Calculated properties

* ordered Hg0.4Zn0.6O (No. 4): r2SCAN+rVV10 net magnetic moment 0.00 μB/atom
* vanadium dioxide (No. 102): r2SCAN volume 9.8 Å³/atom; vs experiment: VO2 (P21/c): volume = 9.84 Å³/atom (diffraction)
* O6RuSr4 (No. 167), (13-41) surface plane: r2SCAN (remark: may be polar) surface energy 1.15 J/m2
* potassium dihydrogen phosphate (No. 43): r2SCAN volume 12.1 Å³/atom; vs experiment: volume = 11.85 Å³/atom (diffraction)